First-principles data

We ran r²SCAN on Sr2AuSb (Fm-3m) and found that its average volume per atom is 31 A^3/atom.
When Au2S3Si (P21/c) is calculated with HSE, the calculated E_g is 2.7 eV.
When orthorhombic LaO3Y is calculated with HSE, the calculated smallest direct band-gap energy E_g,dir is 6.34 eV.
When the (11-20) surface of Zn3BeSe4 (R3m) is calculated with r²SCAN, the valence band maximum below the vacuum level is 6.0 eV.
When Cu2MnAl Heusler alloy (Fm-3m) is calculated with G0W0 from PBEsol, the inelastic lifetime τ of 2 eV electrons from PBEsol-based G0W0 is 2.5 fs, the hot-electron inelastic scattering length at 2 eV by G0W0 starting from PBEsol is 1.7 nm, the hot-electron inelastic scattering length at 5 eV by G0W0 starting from PBEsol is 1.3 nm, the quasihole lifetime at 2 eV from one-shot GW on top of PBEsol is 5.8 fs, the hole λ_inel (2 eV, G₀W₀ on PBEsol) is 1.1 nm and the PBEsol-based G₀W₀ electron inelastic mean free path ratio (majority over minority spin) at 2 eV is 11.8.
When Na2Mg3Mo4O16 (P1) is calculated with r²SCAN, the net spin moment is 0.0 μB/atom.
When HfCo2Si2 (I4/mmm) is calculated with r²SCAN, the width of the energy window where the principal components of Re ε differ in sign is 0.00 eV, the chroma C* is 4, the L* colour parameter is 73, the CIE a* is 1, the CIELAB b* is 4 and the lowest of the three principal plasma energies is 3.77 eV.
We ran r²SCAN on Al4MgSc5 (P4/mmm) and found that its ΔH_f is -0.4 eV per atom.
We ran r²SCAN on AlBa2Te5Y (Cmc21) and found that its calculated E_g is 1.5 eV.
When BaN2Si (Cmce) is calculated with phonons at Γ and the response to a field (r2SCAN), the static relative permittivity supplied to AMSET is 15.2 and the effective phonon energy for polar optical scattering is 46 meV.
We ran r²SCAN on O5V2 (P4/n) and found that its shear modulus of elasticity is 31 GPa and its modulus of elasticity in tension is 69 GPa.
We ran r2SCAN with the gap of HSE06, with independent particles on stannite-type CuGaSe4Zn2 and found that its film k at 193 nm is 1.59 and its film n at 193 nm is 2.93.
We ran HSE on orthorhombic CaO6Ta2 and found that its net spin moment is 0.0 μB/atom.
When scheelite-type SrMoO4 (I41/a) (temperature: 300) is calculated with HSE, the lattice thermal conductivity along the c axis at 300 K (BTE, HSE06) is 2.75 W/(m K). When it is measured, the thermal conductivity is 4.16 W/(m K) (along c, 295 K, quoted from Flournoy and Brixner 1965).
When Th2Zn17-type Fe17Y2 is calculated with r²SCAN, the maximum on-site magnetic moment is 2.91 μB, the magnetization is 1.92 T, the Fermi-level spin polarization magnitude is 47 % and the energy of the lowest non-ferromagnetic order relative to the ferromagnetic state is 151 meV per magnetic atom. Experimentally, Fe17Y2 (R-3m) has an ordered moment of 1.87 μB (for Fe, 10 K, neutron powder diffraction) and a saturation moment per atom of 1.79 μB (Th2Zn17 type).
We ran r²SCAN on Cu2GaAlTe4 (I-4) and found that its electronic dielectric permittivity ε_el (r2SCAN meta-GGA) is 9.99.